- LaMn2O5 (Pbam): r2SCAN+U and HSE06 ε$_{∞}$ 5.24, ε$_{ion}$ 9.44, optical refractive index 2.29, birefringence Δn 0.299, below-gap reflectance 0.154, α$_{e}$ 13.5 Å³ per formula unit
- SrY$_{2}$O$_{4}$ (strontium yttrium oxide) (No. 63): r²SCAN root mean square displacement (RMSD) of Sr along the crystallographic a axis at 298 K 0.073 Å, rms displacement of Sr along the b axis at 298 K 0.078 Å, root mean square atomic displacement (Sr, ∥ c, 298 K) 0.095 Å, root mean square displacement (RMSD) of Y along the crystallographic a axis at 298 K 0.067 Å, rms displacement of Y along the b axis at 298 K 0.064 Å, root mean square atomic displacement (Y, ∥ c, 298 K) 0.069 Å
- ZnTiNb2O8 (P2), at 300 K: r²SCAN third- to second-order force ratio F$_{3}$/F$_{2}$ in percent at classical thermal displacements 15, percentage of the inverse lifetime of heat-carrying phonons due to four-phonon collisions 12, percent of lattice heat conduction due to interband phonon tunneling 21
- SrCeN$_{2}$ (No. 166), 300 K: r²SCAN κ$_{L}$ ∥ a (within one 100 nm grain) 5.3 W/(m K), intragranular κ$_{lat}$ along the b axis (grain size 100 nm) 5.3 W/(m K), intragranular κ$_{lat}$ along the c axis (grain size 100 nm) 3.6 W/(m K)
- Sr$_{2}$MgBiSb (No. 36), 300 K: r2SCAN+rVV10 third- to second-order force ratio F$_{3}$/F$_{2}$ in percent at classical thermal displacements 19, percentage of the inverse lifetime of heat-carrying phonons due to four-phonon collisions 6, percent of lattice heat conduction due to interband phonon tunneling 4
- La2Hf2O7 (Cmc21): r²SCAN largest linear electro-optic coefficient 3.20 pm/V, maximum electro-optic figure of merit n³r 29.7 pm/V, largest electro-optic n³r normalised to the permittivity along the field 0.65 pm/V
- Ag$_{2}$AlBSe$_{4}$ (No. 82), free carriers (electrons): r2SCAN with spin–orbit coupling thermoelectric power (TEP) at 300 K with doping of 1e+18 per cubic centimetre -261 μV K⁻¹, thermoelectric power (TEP) at 300 K with doping of 1e+19 per cubic centimetre -99 μV K⁻¹, thermoelectric power (TEP) at 300 K with doping of 1e+20 per cubic centimetre -26 μV K⁻¹
- SrMg3SnN4 (Cm): r²SCAN (remark: signs depend on the cell's orientation) ionic contribution to the Pockels coefficient r$_{31}$ 4.23 pm/V, ionic contribution to the Pockels coefficient r$_{53}$ 1.63 pm/V, ionic contribution to the Pockels coefficient r$_{11}$ 2.37 pm/V, ionic contribution to the Pockels coefficient r$_{62}$ -2.23 pm/V, ionic contribution to the Pockels coefficient r$_{33}$ -1.66 pm/V, ionic contribution to the Pockels coefficient r$_{21}$ 1.56 pm/V
- BaSrGeO$_{4}$ (No. 19): r²SCAN frequency of the most intense IR-active phonon 707 1/cm, intensity of the strongest IR band 483 km/mol, infrared intensity sum 3935 km/mol, ω$_{LO}$,max 813 1/cm
- Co$_{3}$O$_{2}$F$_{4}$ (No. 14), 600 K: r2SCAN+U phonon frequency at which cumulative κ$_{lat}$ reaches 50% of the total 88 1/cm, phonon frequency at which cumulative κ$_{lat}$ reaches 90% of the total 221 1/cm
- (H$_{3}$O)$_{2}$KAlF$_{6}$ (No. 205): r²SCAN phonon cutoff frequency 2863 1/cm, phonon band center 814 1/cm, T$_{D}$ derived from the average phonon frequency 1561 K, maximum phonon gap 898 1/cm, E$_{ZPE}$ 151.4 meV/atom, gravimetric heat capacity at constant volume (298 K) 1.03 J/(g K)
- Sr2PbF6 (Immm): r²SCAN root mean square displacement (RMSD) of Sr along the crystallographic a axis at 298 K 0.085 Å, rms displacement of Sr along the b axis at 298 K 0.085 Å, root mean square atomic displacement (Sr, ∥ c, 298 K) 0.086 Å, root mean square displacement (RMSD) of Pb along the crystallographic a axis at 298 K 0.091 Å, rms displacement of Pb along the b axis at 298 K 0.091 Å, root mean square atomic displacement (Pb, ∥ c, 298 K) 0.091 Å
- ScIn(BO$_{3}$)$_{2}$ (No. 148), 600 K: r²SCAN third- to second-order force ratio F$_{3}$/F$_{2}$ in percent at classical thermal displacements 19, percentage of the inverse lifetime of heat-carrying phonons due to four-phonon collisions 8, percent of lattice heat conduction due to interband phonon tunneling 7
- Zn$_{2}$SnO$_{4}$ (zinc orthostannate) (No. 65): r²SCAN ε$_{∞}$ 4.32, ε$_{ion}$ 15.6, optical refractive index 2.08, birefringence Δn 0.051, below-gap reflectance 0.123, α$_{e}$ 10.3 Å³ per formula unit [experiment: Zn2SnO4 (Fd-3m): electronic permittivity = 4.13 (film, optical reflectance), refractive index = 2]
- Cu$_{2}$ZnGeSe$_{2}$S$_{2}$ (No. 42): r2SCAN with spin–orbit coupling (remark: The undoped crystal's own electrons and holes change the coefficient by 10 μV/K or more up to 10¹⁸ per cm³ at 600 K and up to 10¹⁹ at 900 K, and the second set's often at heavier doping and lower temperature too. Those values, of which some even have their sign reversed, hang on the gap, and on giving electrons and holes the same relaxation time. r2SCAN usually makes a gap too narrow. HSE06 gives these bands a gap of 1.13 eV) Seebeck coefficient α at 300 K without doping -386 μV K⁻¹, Seebeck coefficient α at 600 K without doping -211 μV K⁻¹, Seebeck coefficient α at 900 K without doping -140 μV K⁻¹
- VP$_{2}$S$_{6}$ (No. 1): r2SCAN+rVV10 and HSE06 (remark: signs depend on the cell's orientation) piezoelectric coefficient d$_{21}$ -1.2 pC/N, piezoelectric coefficient d$_{22}$ -1.1 pC/N, piezoelectric coefficient d$_{23}$ 0.4 pC/N, piezoelectric coefficient d$_{24}$ 8.6 pC/N, piezoelectric coefficient d$_{25}$ -8.8 pC/N, piezoelectric coefficient d$_{26}$ 1.4 pC/N